According to r2SCAN+rVV10, Mo$_{2}$STe$_{3}$ (#44) ((010)-plane biaxial strain: -1%) has an E$_{strain}$ of 2.890 meV/atom and a ⟨σ$_{∥}$⟩ (tension positive) of -1.820 GPa.
According to PBE, K3Cu3As2 (R-3m) (-1.5% biaxial strain in the (0001) plane) has a volume per atom of 25 Å³/atom.
When unstrained LaNi5 (P6/mmm) is measured, a = 5.017, c = 3.982 Å and the density is 8.3 g/cm³. According to PBEsol, CaCu5-type LaNi5 (P6/mmm) (+1.6% biaxial strain in the (0001) plane) has a unit-cell edge length a of 4.995 Å, a unit cell dimension c of 3.874 Å, a ρ of 8.576 g/cc, an average nearest-neighbor distance of 2.493 Å, a d$_{min}$(Ni–first shell) of 2.415 Å and a d$_{max}$ from Ni to its first coordination shell of 2.498 Å.
According to SCAN, molybdenum monoarsenide (#109) (same cell size and shape as NbAs) has an electronic density of states near the Fermi level (within about 0.2 eV) of 0.673 states/eV per atom and a ⟨v$_{F}$⟩ of 3.639 10⁵ m/s.
At the LDA level, CrPCl (#156) (same cell size and shape as CrAsCl) shows a total magnetic moment per atom of 0.7 μB/atom.
According to HSE06@PBE, Sr$_{2}$HfSnO$_{6}$ (#123) has a calculated E$_{gap}$ of 4.4 eV.
According to PBEsol, V$_{3}$Nb$_{3}$CN$_{5}$ (#8) has a ρ of 7.467 g/cc, an average nearest-neighbor distance of 2.087 Å, a unit-cell edge length a of 11.67 Å, a lattice parameter b of 2.887 Å, a unit cell dimension c of 7.291 Å and a lattice parameter β (conventional cell) of 111.6 degrees.
At the WC level, Ta3WSe8 (Cmmm) shows an electronic density of states near the Fermi level (within about 0.4 eV) of 0.591 states/eV per atom.
At the HSE06 level, scheelite-type potassium pertechnetate (at p = 6 GPa) shows a calculated smallest direct gap of 4.549 eV.
When GaP0.8As0.2 (alloy, F-43m) is measured, the smallest direct gap is 2.44 eV (polycrystal, 1e+17 carriers per cm³, 300 K, electroreflectance). According to PBEsol, Ga$_{5}$P$_{4}$As (#160) (at p = 0.5 GPa) has a calculated smallest direct gap of 1.294 eV.
According to GLLB-SC, Sr2CaMoO6 (Fm-3m) has an electron band mass of 1.24 mₑ.
According to LAK, LaMg$_{2}$Ge$_{2}$ (#164) has an electronic density of states near the Fermi level (within about 0.2 eV) of 0.509 states/eV per atom.
At the EAM (force field) level, W$_{2}$Mo$_{5}$ (#12) (-1.5% [001] uniaxial strain, lateral dimensions fixed) shows an E$_{strain}$ of 5.395 meV/atom and an axial stress under uniaxial loading (tensile positive) of -7.384 GPa.
At the SCAN level, Hf$_{2}$ZrSiO$_{8}$ (#3) shows a calculated smallest direct gap of 4.178 eV.
According to r2SCAN, Ga$_{6}$N$_{3}$P$_{2}$As (#156) ((0001)-plane biaxial strain: +2.4%) has a volume per atom of 17 Å³/atom.
At the PBEsol level, MgZn2Se3 (P3m1) shows a volume per atom of 24 Å³/atom.
According to PBEsol, EuZn$_{3}$ (#225) has a ρ of 7.956 g/cc, an average nearest-neighbor distance of 2.868 Å, a unit-cell edge length a of 6.624 Å and an average of the 8 shortest interatomic distances from the Zn site of 2.868 Å.
At the PET-MAD-S 1.6 (machine-learned potential) level, Ag$_{2}$ClBr (#129) shows a volume per atom of 23 Å³/atom.
At the TPSS level, TaVSe$_{5}$ (#107) shows an electronic density of states near the Fermi level (within about 0.2 eV) of 0.513 states/eV per atom, a spin polarization around the Fermi energy of 47.38 % and a largest single-site spin moment (m$_{max}$) of 1.062 μB.
According to PBEsol, Te$_{4}$Se$_{5}$ (#1) (P1-ordered, unlike-pair fraction 89%) has a ΔE$_{f}$ of 0.0 eV per atom.
In experiments on ScRu (Pm-3m), the volume is 16.43 Å³/atom (diffraction). According to PET-OMAD-S (machine-learned potential), B2 ScRu has a volume per atom of 16 Å³/atom.
According to MS2, ZrHfCN (#123) has a volume per atom of 12 Å³/atom.
At the LDA level, Co3Pt2Cu3 (P4mm) (-3% biaxial strain in the (001) plane) shows an electronic density of states near the Fermi level (within about 0.2 eV) of 0.874 states/eV per atom, a spin polarization around the Fermi energy of -50.46 % and a largest single-site spin moment (m$_{max}$) of 1.593 μB.
At the r2SCAN level, SbMnO$_{3}$ (#107) (remark: doubtful: it includes the strain energy of another functional's geometry) shows a ΔE$_{f}$ of -1.5 eV per atom.